First-principles data

Hf₂ZrS₃Se₃ (No. 146) by HISS => calculated widest gap in the density of states around EF 1.731 eV, calculated energy gap between occupied and unoccupied states 1.731 eV
ZrPd₉Sb₂ (No. 123), neutral palladium vacancy defect (VPd) (site 4 of 4), 24 atoms per supercell, pure elements as reference by MACE-MPA-0 (machine-learned potential) => E_form 1.43 eV
FeGa₃ (No. 136), platinum-for-gallium substitution (PtGa) (3-fold site), x_Pt = 4.17% by r²SCAN (remark: doubtful) => lattice parameter a 6.155 Å, lattice parameter c 6.652 Å, mean dopant–neighbour distance over the 3 closest atoms 2.588 Å, volume change per atom 1.383 %
hexagonal ZnTe (No. 186) by DD-r2SCANH => calculated bandgap 2.40 eV; vs experiment: ZnTe (P63mc): band gap = 2.3 eV (nanostructure, micro-photoluminescence of single nanowires at room temperature)
Sr2Bi2O2Te3 (C2/m), (010) surface, 4.2 Å film by HSE06 => ionization potential (IP) 5.29 eV
LaYRuCu, (110) slab, ca. 7 Å thick by vdW-DF => work function Φ 2.64 eV
Sc3ZrO (Cm) by PBEsol => bulk modulus B0 90 GPa
LaTaGe (No. 129), silicon-for-germanium substitution (SiGe), 1 out of 8 by r2SCAN+SOC (remark: doubtful: it includes the strain energy of another functional's geometry) => substitution energy E_sub 0.05 eV
Mn3Ni (I4/mmm) by PBEsol (remark: doubtful) => electronic density of states near the Fermi level (within about 0.2 eV) 1.098 states/eV per atom, ⟨vF⟩ 2.862 10⁵ m/s, spin polarization around the Fermi energy 33.67 %, Voigt–Reuss–Hill shear modulus 138.0 GPa, E_VRH 335.0 GPa, elastic stiffness coefficient c11 305.1 GPa
PdNiSn₂ (112̄0) surface (No. 164), 8.0-Å-thick slab by optB86b-vdW => electronic density of states near the Fermi level (within about 0.2 eV) 0.646 states/eV per atom
Zr₆RuBi₂ (No. 157), sodium-for-zirconium substitution (NaZr) (14-fold site), 1 out of 18 by r²SCAN => electronic density of states near the Fermi level (within about 0.4 eV) 0.767 states/eV per atom
V₄AlB₅ (No. 38) by TM (remark: doubtful: it includes the strain energy of another functional's geometry) => ΔHf -0.67 eV per atom